Computed values

compound, symmetry, case, functional, remark, result, experimental value
NaCl-type ScP, -, pressure: 12 GPa, DFT-PBEsol, -, cell parameter a 5.086 Å; ρ_calc 3.833 g/cm³; nearest-neighbor distance averaged over all atoms 2.543 Å; shortest P nearest-neighbour distance 2.543 Å; longest P bond length in the first coordination shell 2.543 Å; volume change -9.120 %, "ScP (Fm-3m) at ambient pressure: a = 5.312 Å (diffraction), density 3.28 g/cm³ (X-ray)"
monoclinic H4CoO2Cl2, C2/m, -, DFT-PBEsol, -, highest spin moment of any atom 2.384 μB, "ordered moment 3.3 μB (single crystal, for Co, neutron diffraction)"
GdAu2, P6/mmm, at 3 GPa, LDA+U, -, D(E) averaged from about 0.2 eV below to about 0.2 eV above E_F 0.665 states/eV per atom; spin polarization near the Fermi level -1.96 %; highest spin moment of any atom 6.981 μB, -
SiGe, P63mc, -1.5% biaxial strain in the (0001) plane, GW (G0W0 from PBE), -, calculated minimum vertical band gap 1.145 eV, -
trigonal ordered Mg0.25Zn0.75O, P3m1, -2.4% biaxial strain parallel to (0001), PBE0+D3(BJ), -, calculated minimum vertical band gap 3.530 eV, "Mg0.25Zn0.75O (alloy, wurtzite, P63mc): band gap 3.8 eV (film, 300 K, optical absorption)"
tetragonal Hf3Ge2, P4/mbm, -, DFT-PBEsol, -, formation energy per atom -0.8 eV atom⁻¹, -
ScIn2GaO6, R3, -, DFT-PBE, -, direction-averaged hole mass m_h (harmonic mean) 2.040 m0; Voigt–Reuss–Hill shear modulus 66.54 GPa; modulus of elasticity (Hill average) 175.8 GPa; elastic stiffness constant C11 282.3 GPa; elastic stiffness constant C12 140.9 GPa, -
trigonal Sr3HfTi2O9, P-3m1, -, optB86b-vdW, doubtful: it includes the strain energy of another functional's geometry, formation energy per atom -3.5 eV atom⁻¹, -
GeSn2N4, Pm, -, GLLB-SC, doubtful, direction-averaged hole mass m_h (harmonic mean) 1.954 m0, -
orthorhombic ZrPtSi, Pnma, -, PET-OMAD-S (machine-learned potential), -, volume per atom 16 A^3/atom, "volume 16.17 Å³/atom (295 K, diffraction)"
orthorhombic InS, -, -0.75% biaxial strain parallel to (001), PET-MAD-S 1.6 (machine-learned potential), doubtful: it relaxed to a cell whose proportions differ from the given one's by over 8%, volume per atom 24 A^3/atom, unstrained InS (Pnnm): volume 23.29 Å³/atom (diffraction)
trigonal SiC, P3m1, -, DFT-PBEsol, -, "lowest Γ-point phonon frequency excluding acoustic modes (imaginary reported as negative) 163.1 1/cm; relative permittivity ε_r (electronic contribution, averaged over directions) 7.131; isotropically averaged refractive index n(λ → ∞) 2.670; n_e − n_o 0.042", "SiC (hexagonal, P63mc): refractive index 2.68 (single crystal, at 495.9 nm, 298 K); SiC (moissanite, P63mc): size of the birefringence 0.043 (synthetic); SiC (phase not stated): electronic permittivity 6.52 (300 K)"
orthorhombic Sc5Mn2B7, Cmmm, -, DFT-PBE, -, cell parameter a 7.885 Å; unit-cell parameter b 14.17 Å; c-axis lattice parameter 3.266 Å, -
YCI, -, "two-dimensional crystal, +4.5% in-plane uniaxial strain perpendicular to the shortest lattice vector", PET-MAD-S 1.6 (machine-learned potential), -, strain energy per atom 9.736 meV per atom; uniaxial membrane stress (negative in compression) 2.938 N/m, -
orthorhombic NbMoCN, Pmm2, -, SevenNet-l3i5 (machine-learned potential), -, relative energy taking the P3m1 atomic ordering with 25% unlike-species pairs as zero -24.94 meV per atom, -
trigonal Ga2AlN3, P3m1, +3% biaxial strain parallel to (0001), DFT-PBE, -, calculated minimum vertical band gap 1.934 eV, "Ga2AlN3 (alloy, P63mc): band gap 4.09 eV (film, photoluminescence peak)"
ZnIr, Pm-3m, -, DFT-PBEsol, -, elastic stiffness constant C44 138.9 GPa; VRH Poisson's ratio 0.336; isotropic aggregate V_P 4.729 km s⁻¹; aggregate shear-wave velocity V_S 2.353 km s⁻¹; Debye temperature Θ_D from the average sound velocity 330.6 K, -
tetragonal CoNiSi4, P4/mmm, pressure: 6 GPa, DFT-PBEsol, -, D(E) averaged from about 0.2 eV below to about 0.2 eV above E_F 0.175 states/eV per atom, -
tetragonal ordered Ta0.5Nb0.5C, P4/mmm, -1.5% biaxial strain parallel to (110), SevenNet-l3i5 (machine-learned potential), -, strain energy per atom 12.18 meV per atom; direction-averaged in-plane stress σ_ip (positive for tension) -11.93 GPa, -
monoclinic GeSi2N4, Cc, under uniaxial strain of -0.8% in the [010] direction, DFT-PBE, -, longest Si bond length in the first coordination shell 1.785 Å; average lateral strain 0.203 %, -
tetragonal ordered Al0.625Ga0.375N, P-4, -2.4% biaxial strain parallel to (100), PET-OMat-S (machine-learned potential), -, strain energy per atom 11.72 meV per atom; direction-averaged in-plane stress σ_ip (positive for tension) -7.295 GPa, -
NaInBr4, R-3m, -, DFT-PBE, -, ρ_calc 4.152 g/cm³; nearest-neighbor distance averaged over all atoms 2.822 Å; cell parameter a 5.420 Å; c-axis lattice parameter 21.57 Å; average first-shell bond length around the Br site 3.299 Å, -
La3Ga5MnO14, P321, -, PBE+U, -, volume per atom 13 A^3/atom, -
ordered Sb2Se1.5Te1.5, -, "two-dimensional crystal, isotropic in-plane strain of +3%", DFT-PBE, -, valence band maximum below the vacuum level 5.3 eV, -